Simulation summary

When the (11-20) surface of Nb2C in P-3m1 (7.8 Å film) is calculated with DFT (PBE), the work function is 3.37 eV.
When a sheet of 3R-TaS2 (number of layers: 2) is calculated with DFT (LDA), the work function is 6.20 eV. When TaS2 (P63/mmc) is measured, the work function is 5.6 eV.
When Br substituting for Te in a sheet of GaTe (1 out of 18) is calculated with PBE+D3, the work function is 3.76 eV.
When the (0001) facet of hexagonal close-packed Zr (film thickness 10.2 Å) is calculated with DFT (PBEsol), the work function is 4.28 eV. When Zr (P63/mmc) is measured, the work function is 4.05 eV (photoelectric measurement).
We ran rev-vdW-DF2 on a sheet of GeSb2Se4 in R3m (number of layers: 2) (remark: doubtful) and found that its work function is 4.69 eV.
When the (001) facet of HfZr2CN2 in Immm (film thickness 19.6 Å) is calculated with DFT (PBE), the work function is 2.41 eV.
When the (100) facet of YNi2B2C in I4/mmm (film thickness 7.1 Å) is calculated with RPBE, the work function is 3.64 eV.
When the (010) facet of TiNbO4 in Cmmm (film thickness 6.8 Å) is calculated with RPBE, the work function is 3.89 eV.
We ran AM05 on neutral antisite Te on the In sublattice (5-fold site) in a sheet of In2Al2Se3Te3 (20 atoms/cell) (remark: doubtful) and found that its work function is 4.70 eV.
When the (11-20) surface of InGaP2 in R-3m (3.7 Å film) is calculated with DFT (r2SCAN), the work function is 4.77 eV.
When the (110) facet of Mo (film thickness 8.9 Å) is calculated with DFT (PBE), the work function is 4.60 eV. In the lab, it shows a work function of 4.95 eV ((110) face).
When a (010) film of Zr3RuW2Si3 (t_film ≈ 12 Å, surface ∥ parent {10-10}_hex, Pt replacing the outermost Si) is calculated with revPBE, the work function is 3.56 eV.